Formula; Space group; System; Theory; Remark; Result; experiment
Rb2PbSn2Se4; C2/m; -; r2SCAN meta-GGA; -; hole mass (harmonic mean over directions) 0.585 m_e; -
2Ha-TaSe2; -; -; DFT-LDA; -; density of states within about 0.4 eV of the Fermi level 0.672 states/eV per atom; -
Ag2CuSn; P4/mmm; palladium-for-copper substitution, site fraction 1/8; r2SCAN meta-GGA; -; density of states within about 0.4 eV of the Fermi level 0.292 states/eV per atom; -
Y2Sc3AlN6; Pm; -; r2SCAN meta-GGA; -; "lattice constant a 5.620 Å; lattice constant b 3.232 Å; lattice constant c 7.908 Å"; -
VSiSb; P4/nmm; -; DFT (PBEsol); -; volume 16 Å³ per atom; -
MnInSn; P4/mbm; -; DFT (PBEsol); -; formation energy 0.0 eV per atom; -
Ti7C2N5; R-3m; phosphorus-for-nitrogen substitution (site 3 of 3), doped with 20% phosphorus; HSE12; -; density of states within about 0.4 eV of the Fermi level 0.271 states/eV per atom; -
BaSr2In3Sn3H3; R3; -; r2SCAN meta-GGA; -; formation energy -0.5 eV per atom; -
NbWGe2Si2; C2/m; (100) surface, 4.1 Å film; DFT (PBEsol); -; work function 4.4 eV; -
W4Mo3C7; P-6m2; -; r2SCAN+SOC; -; formation energy -0.2 eV per atom; -
TiMo; Pmmn; neutral titanium-on-molybdenum antisite (8-fold site), 32-site supercell, μ_Ti at the Ti-rich limit; HSE06 hybrid DFT; doubtful: it includes the strain energy of another functional's geometry; formation energy 0.4 eV; -
Ag2HgSnTe4; I-42m; Cd substituting for Hg, 1 in 4; DFT (PBEsol); -; substitution energy -0.4 eV; -
TiTa2NbC4; P4mm; (110) surface, d_slab = 4.4 Å; PET-OMAD-S (machine-learned potential); -; surface energy 1.8 J/m²; -
hexagonal YInO3; P63cm; lithium-for-indium substitution, site fraction 1/6; r2SCAN meta-GGA; doubtful; calculated widest gap near the Fermi level 2.077 eV; undoped YInO3 (P63cm): band gap = 3.8 eV (powder, diffuse reflectance edge)
MoIr2Co; Cmcm; neutral cobalt monovacancy, 32-atom cell, μ_i = μ_i(pure element); DFT (PBEsol); -; formation energy 2.3 eV; -
luzonite (Cu3AsS4); -; silicon-for-arsenic substitution, site fraction 1/4; r2SCAN meta-GGA; -; "lattice constant a 5.242 Å; lattice constant c 10.44 Å; mean distance from the doped site to its 4 nearest neighbours 2.155 Å; change in volume per atom -1.046 %"; -
ordered Sr1.5Ca0.5Pd2CuGe3; Cm; -; PET-OMat-S (machine-learned potential); -; "shear modulus (Hill average) 26.09 GPa; Young's modulus (Hill average) 68.83 GPa; highest zone-centre vibration of the computed cell 220.8 cm⁻¹; energy of mixing from Ca2Pd2CuGe3 and Sr2Pd2CuGe3 in the Amm2 structure 0.056 meV/atom; Poisson's ratio (Hill average) 0.319; longitudinal speed of sound in a polycrystal 3.929 km/s"; -
ordered Mg0.125Zn0.875S; P3m1; neutral zinc monovacancy (site 1 of 3), 32-atom supercell; r2SCAN meta-GGA; -; "mean outward shift of the defect site's first shell of neighbours -0.024 Å; largest shift of a host atom 0.074 Å"; -
ScBr2I; C2/m; sheet, 2 layers; HSE06+D3; -; ionization energy 7.5 eV; -
NiBi4; P4/nbm; (101) surface, d_slab = 9.0 Å; HSE06 hybrid DFT; doubtful; density of states within about 0.2 eV of the Fermi level 0.354 states/eV per atom; -
Nb2MoSiGe; Pmc21; -; AM05; -; "density of states within about 0.4 eV of the Fermi level 0.637 states/eV per atom; energy of mixing from Nb2MoSi2 and Nb2MoGe2 in the P4/mbm structure 1.014 meV/atom"; -
Y2SnN; P63/mmc; (11-20) surface, d_slab = 8.7 Å; DFT (PBEsol); -; density of states within about 0.2 eV of the Fermi level 0.653 states/eV per atom; -
HfZr6N7; C2/m; neutral oxygen interstitial, 28-atom cell, μ_i = μ_i(pure element); SevenNet-l3i5 (machine-learned potential); -; formation energy -0.8 eV; -
Pb8SSe7; Pmmm; neutral S-on-Se antisite (site 3 of 4), 32-atom cell, from the pure elements; DFT (PBEsol); -; formation energy 0.0 eV; -
ordered Sn0.8Ge0.2SSe; Cm; 2D sheet, 1L; HISS+SOC; -; calculated smallest direct gap 1.607 eV; -
ordered Ga0.5Al0.5As0.5Sb0.5; R3m; (11-20) surface, d_slab = 6.3 Å; HSE06 hybrid DFT; -; calculated smallest direct gap 0.821 eV; -
Ag2O3; Fdd2; indium-for-silver substitution, site fraction 1/12; r2SCAN meta-GGA; -; "lattice constant a 10.54 Å; lattice constant b 12.94 Å; lattice constant c 3.687 Å; mean distance from the doped site to its 4 nearest neighbours 2.148 Å; change in volume per atom 0.450 %"; -
WTiSi2; Pmn21; -; MACE-MPA-0 (machine-learned potential); doubtful: it relaxed to a cell whose proportions differ from the given one's by over 8%; bulk modulus 173 GPa; -
Fr2HgF2Cl2; I4/mmm; (100) surface, d_slab = 9.9 Å; optPBE-vdW; -; ionization energy 5.6 eV; -
Mg4La2PtCu; Amm2; (010) surface, d_slab = 4.3 Å; r2SCAN meta-GGA; -; work function 2.8 eV; -
CaMnF6; C2/m; (100) surface, 3.9 Å film; optPBE-vdW; -; largest spin moment on one atom 2.631 μB; -
Zn2Ge2P3As; C2; -; HSE12; -; hole mass (harmonic mean over directions) 0.238 m_e; -